DFT results

indium gallium aluminum antimonide InGaAlSb$_3$ (Imm2) by DFT (LDA) → cell volume per atom 29.9 A^3/atom
α-V2O5 (Pmmn), +3% biaxial strain in the (100) plane by r2SCAN+D3(BJ) → cell volume per atom 12.9 A^3/atom [lab value: unstrained V2O5 (Pmmn): volume = 12.65 Å³/atom (diffraction)]